When Al4BAs3Sb2 in R3m (pressurized to 2 GPa) is calculated with DFT-PBEsol, the frequency of the lowest Γ-point optical mode (negative values denote imaginary frequencies) is 34.01 cm^-1. We ran DFT-HSE06 on CuAu-type InGaAs2 and found that its computed minimum direct band gap is 0.671 eV. Experiment gives Ga0.5In0.5As (alloy, F-43m) a band gap of 0.72 eV (polycrystal, 300 K, direct, n = 5e16 to 2.5e18 cm-3, photoconductivity). We ran DFT-PBEsol on AgIO4 in I41/a and found that its ρ_calc is 6.104 g/cm^3, its mean nearest-neighbour distance is 1.925 angstrom, its cell parameter a is 5.285 angstrom, its c-axis length is 11.64 angstrom and its average of the 4 shortest interatomic distances from the I site is 1.822 angstrom. In experiments on AgIO4 (I41/a), the density is 5.57 g/cm³ and a = 5.381, c = 12.044 Å (tetragonal). When KAgH3 in I4/mmm is calculated with BEEF-vdW, the atomic volume is 15.2 A^3/atom. When GaSnO2 in R-3m is calculated with SevenNet-0 (machine-learned potential), the arithmetic mean of the Voigt and Reuss shear moduli is 41.12 GPa, the E_VRH is 109.7 GPa, the C11 is 174.4 GPa, the C12 is 84.19 GPa, the C13 is 48.86 GPa and the C33 is 284.5 GPa. We ran PET-OMAD-S+D3(BJ) (machine-learned potential) on GeHfO4 in P21/c and found that its atomic volume is 10.7 A^3/atom. Experimentally, GeHfO4 (I41/a) has a volume of 10.34 Å³/atom (diffraction). When InAl4AsSb4 in R3m is calculated with DFT-PBEsol, the C44 is 24.62 GPa, the Hill-averaged Poisson ratio is 0.281, the empirically estimated Vickers hardness is 4.140 GPa, the v_L (polycrystal) is 4.463 km/s, the v_t (polycrystal) is 2.465 km/s and the elastic-constant Debye temperature T_D is 266.6 K. When silver arsenate in P-43n ((001) in-plane biaxial strain of +2%) is calculated with DFT-HSE06, the computed minimum direct band gap is 1.365 eV. In experiments on unstrained Ag3AsO4 (P-43n), the band gap is 1.55 eV (powder, diffuse reflectance). We ran optB88-vdW on ZrRhAl2 in P4/mmm and found that its frequency of the lowest Γ-point optical mode (negative values denote imaginary frequencies) is 120.1 cm^-1. When L12 Pt3Sn in Pm-3m is calculated with DFT-HSE06, the DOS within ~0.2 eV of E_F is 0.230 states/eV per atom and the average Fermi velocity is 3.618 10⁵ m/s. When CsNa2LaCl6 in R3 is calculated with HISS (remark: doubtful), the hole conductivity effective mass (directional harmonic mean) is 2.732 mₑ. When MoNb3C2N2 in P4/mmm is calculated with DFT-HSE06, the atomic volume is 10.6 A^3/atom. We ran DFT-HSE06 on La3CuSnSe7 in P63 and found that its computed minimum direct band gap is 2.307 eV. We ran DFT-HSE06 on Pd2GaSi in P4/mmm and found that its DOS within ~0.2 eV of E_F is 0.247 states/eV per atom and its average Fermi velocity is 9.820 10⁵ m/s. We ran DFT-PBEsol on Sc6YInO12 in R-3 (remark: doubtful) and found that its hole conductivity effective mass (directional harmonic mean) is 1.987 mₑ. We ran DFT-r2SCAN on Hg5Se2Te3 in R3m (uniaxial [1-100] strain of -0.75%) and found that its mean lateral strain ε_lat is 0.281 %. We ran DFT-PBEsol on cubic perovskite cesium magnesium chloride in Pm-3m (pressurized to 2 GPa) (remark: without LO-TO splitting) and found that its highest optical phonon frequency at Γ is 287 cm^-1. When Rh3Pt3Au2Zn4 in I4/mmm is calculated with SevenNet-0 (machine-learned potential), the atomic volume is 15.1 A^3/atom. We ran PET-MAD-S 1.6 (machine-learned potential) on Sr4PBiO in I4mm (remark: without LO-TO splitting) and found that its highest optical phonon frequency at Γ is 327 cm^-1. We ran DFT (LDA) on Cu2ZnSnS2Te2 in Fmm2 (at 8 GPa) and found that its frequency of the lowest Γ-point optical mode (negative values denote imaginary frequencies) is 27.60 cm^-1. When Ge11C in P3m1 is calculated with optPBE-vdW, the atomic volume is 22.1 A^3/atom. We ran DFT-PBEsol on CaZr2TeO8 in Cmmm ((001) in-plane biaxial strain of +3%) and found that its frequency of the lowest Γ-point optical mode (negative values denote imaginary frequencies) is 96.13 cm^-1. When CsLi3Br4 in Pm-3m is calculated with DFT-PBEsol, the electron effective mass m* is 0.39 mₑ. When Ca2PtO4 in Cmmm is calculated with DFT (LDA) (remark: doubtful: it includes the strain energy of another functional's geometry), the formation enthalpy is -2.35 eV per atom. When Ba2Ge in Fm-3m is calculated with DFT-HSE06, the computed band-gap energy is 0.37 eV. When W2Ta3 in C2/m is calculated with r2SCAN+SOC, the atomic volume is 17.0 A^3/atom. We ran DFT-HSE06 on KTaO3 in Pm-3m (+1.2% uniaxial strain along [001]) and found that its computed band-gap energy is 3.53 eV. As measured, unstrained KTaO3 (perovskite, Pm-3m) has a band gap of 3.5 eV. We ran DFT-r2SCAN on Hf2PtPd in P4/mmm and found that its DOS within ~0.2 eV of E_F is 0.815 states/eV per atom, its average Fermi velocity is 5.582 10⁵ m/s, its Drude ħω_p (rms average over x, y and z) is 6.301 eV, its ab-plane unscreened plasma frequency is 6.172 eV, its free-carrier plasma energy in the c direction is 6.552 eV and its product of resistivity and electron mean free path, averaged over directions is 7.516 10⁻¹⁶ Ω m². We ran SevenNet-l3i5 (machine-learned potential) on C15 ZrCr2 and found that its frequency of the lowest Γ-point optical mode (negative values denote imaginary frequencies) is 165.7 cm^-1. We ran DD-r2SCANH on vacancy-ordered double perovskite Cs2SnBr6 in Fm-3m and found that its computed band-gap energy is 3.88 eV. We ran GW (G0W0 from r2SCAN) on In2Si4O11 in P-1 and found that its computed band-gap energy is 4.88 eV. When NaNCO in R3m (pressurized to 7.5 GPa) is calculated with r2SCAN+rVV10, the electron effective mass m* is 0.59 mₑ.